DFT results

Q: What does DFT-r2SCAN give for Ba2MgSeO6 in Fm-3m?
A: The formation energy is -2.29 eV/atom.

Q: What does SCAN give for Sc2AgGa2 in P4/mbm (remark: doubtful: it includes the strain energy of another functional's geometry)?
A: The formation energy is -0.63 eV/atom.

Q: What does PET-OMAD-S (machine-learned potential) give for NbPt in R-3m?
A: The formation energy is -0.35 eV/atom.

Q: What does vdW-DF-C09 give for RuAg2Cu3 in P3m1 (remark: doubtful: it includes the strain energy of another functional's geometry)?
A: The formation energy is 0.26 eV/atom.

Q: What does r²SCAN-L give for iron trigallide in P4_2/mnm (remark: doubtful: it includes the strain energy of another functional's geometry)?
A: The formation energy is -0.17 eV/atom.
Experiment gives it a formation enthalpy of -99.2 kJ/mol (powder, 298 K, direct synthesis calorimetry).

Task: estimate the DFT-r2SCAN result for La4In5Se13 in Pbam.
Answer: formation energy -1.42 eV/atom

Q: What does DFT-HSE06 give for CaAuBi in P6_3/mmc?
A: The formation energy is -0.70 eV/atom.

Q: What does DFT-PBEsol give for ZrCd3 in Pm-3m?
A: The formation energy is -0.14 eV/atom.

Q: What does DFT-PBEsol give for TiGeSe in P4/nmm?
A: The formation energy is -0.87 eV/atom.

Task: estimate the MACE-MPA-0 (machine-learned potential) result for Ba2RuHgN in P4/mmm.
Answer: formation energy -0.32 eV/atom

Task: estimate the MS2 result for Ba2CaTaO6 in C2/m (remark: doubtful: it includes the strain energy of another functional's geometry).
Answer: formation energy -2.96 eV/atom

Q: What does MS-PBEl give for ordered Rh5Si0.5Ge2.5 in Pm (remark: doubtful: it includes the strain energy of another functional's geometry)?
A: The formation energy is -0.56 eV/atom.

Task: estimate the DFT-PBEsol result for WTiSi3C5 in P3m1.
Answer: formation energy 0.06 eV/atom

Q: What does DFT-PBEsol give for Pb2ScBiO6 in Fm-3m?
A: The formation energy is -1.65 eV/atom.

Task: estimate the MACE-MPA-0 (machine-learned potential) result for RuNiCo6 in Pmm2.
Answer: formation energy 0.07 eV/atom

Q: What does DFT-r2SCAN give for ordered MgS0.2Te0.8 in Imm2?
A: The formation energy is -1.15 eV/atom.